First-principles data

Cu2HgSiO4 (P-3m1)
functional: DFT-r2SCAN
magnetic moment: 0.06 μB/atom

hexagonal FeNiSn2 (P6/mmm), at 12 GPa
functional: PW91
magnetic moment: 0.41 μB/atom

orthorhombic NaCoF3 (Cmcm)
functional: DFT-HSE06
magnetic moment: 0.60 μB/atom

monoclinic VCr2GaO6 (C2)
functional: PBE+U
magnetic moment: 0.00 μB/atom

spinel MnCr2S4 (Fd-3m)
functional: PW91
remark: not the ground state
magnetic moment: 1.57 μB/atom
measured: net moment = 0.176 μB/atom (roughly, in a non-collinear structure of the Yafet–Kittel type, at 1.8 K, by SQUID magnetometry, on a single crystal)

cubic MnFe (Pm-3m)
functional: BLYP
magnetic moment: 1.64 μB/atom

orthorhombic Sr2CrMnO5 (Ima2)
functional: DFT-r2SCAN
magnetic moment: 0.78 μB/atom

monoclinic CaCrCl5 (C2/c), ferromagnetic
functional: r2SCAN+rVV10
magnetic moment: 0.43 μB/atom

rhombohedral Mn3RuGe4 (R3), at 4 GPa
functional: DFT-r2SCAN
magnetic moment: 0.99 μB/atom

trigonal TiMoS3Te (P3m1)
functional: DFT-PBEsol
magnetic moment: 0.05 μB/atom

rhombohedral Co3NiCu (R3m)
functional: RPBE
magnetic moment: 1.08 μB/atom

Co3Ni4Cu3 (P3m1), -1% biaxial strain in the (0001) plane
functional: DFT-PBEsol
magnetic moment: 0.68 μB/atom

hexagonal YFe5 (P6/mmm), -1% isotropic strain within the (0001) plane
functional: DFT-PBE
magnetic moment: 1.53 μB/atom

tetragonal Co4Al3Fe (P4/mmm)
functional: DFT (LDA)
magnetic moment: 0.66 μB/atom

orthorhombic Fe2PtNi (Pmmm)
functional: DFT-PBEsol
magnetic moment: 1.61 μB/atom

Ag4MnO3 (Ama2)
functional: PBE+U
magnetic moment: 0.00 μB/atom

monoclinic Li4CuFeO4 (P2/m)
functional: revPBE
magnetic moment: 0.22 μB/atom

rhombohedral LiFe6SnGe3 (R3m), -1.6% isotropic strain within the (0001) plane
functional: DFT-PBE
magnetic moment: 1.03 μB/atom

tetragonal Pb2FeNbO6 (P4/mmm)
functional: DFT (LDA)
magnetic moment: 0.27 μB/atom

hexagonal GdCo5 (P6/mmm), -1.5% uniaxial strain parallel to [0001]
functional: LAK
magnetic moment: 2.56 μB/atom
measured: unstrained GdCo5 (CaCu5 type, P6/mmm): saturation moment per atom = 0.267 μB (4.2 K)

monoclinic FeNiCl4 (C2/m), +0.8% uniaxial strain parallel to [010]
functional: rev-vdW-DF2
magnetic moment: 1.00 μB/atom

stannite-type copper manganese tin sulfide, +0.75% uniaxial strain parallel to [100]
functional: DFT-PBE
magnetic moment: 0.61 μB/atom
measured: unstrained Cu2MnSnS4 (I-42m): saturation moment per atom = 0.5875 μB (in a saturating field, 1.4 K, vibrating-sample magnetometry)

tetragonal MnNi2 (I4/mmm)
functional: LAK
remark: not the ground state; doubtful
magnetic moment: 1.57 μB/atom

tetragonal CeLaCo2Si2 (P4mm), +1% isotropic strain within the (001) plane
functional: DFT-PBEsol
magnetic moment: 0.25 μB/atom

orthorhombic CuNiCl4 (Cmmm), in the CuFeCl4 lattice
functional: AM05
remark: doubtful: it relaxed to a cell whose proportions differ from the given one's by over 8%
magnetic moment: 0.17 μB/atom

trigonal VSn2S3Se3 (P3m1), -2% isotropic strain within the (0001) plane
functional: PBE+D3(BJ)
magnetic moment: 0.11 μB/atom

tetragonal dimanganese antimonide, -0.8% isotropic strain within the (001) plane
functional: DFT (LDA)
magnetic moment: 0.00 μB/atom
measured: unstrained Mn2Sb (P4/nmm): saturation moment per atom = 0.553 μB (polycrystal, SQUID magnetometry)

trigonal WVS3Se (P3m1), +1.6% isotropic strain within the (0001) plane
functional: PBE+D3(BJ)
magnetic moment: 0.14 μB/atom

hexagonal ZrVS4 (P-6m2)
functional: DFT (LDA)
magnetic moment: 0.08 μB/atom

tetragonal MnCoNiAl (P4mm), shear strain of +0.75% between the [110] and [001] directions
functional: DFT-PBE
magnetic moment: 1.14 μB/atom
measured: unstrained MnCoNiAl (alloy, Pm-3m): saturation moment per atom = 1.17 μB (0 K, VSM at 1.5 T)

hexagonal VMnFe4 (P-6m2), +3% isotropic strain within the (0001) plane
functional: DFT-r2SCAN
remark: doubtful
magnetic moment: 1.81 μB/atom

beta-manganese dioxide (P42/mnm), (001) biaxial strain, ε∥ = -1.5%, ε⊥ = 0
functional: DFT-PBEsol
magnetic moment: 0.00 μB/atom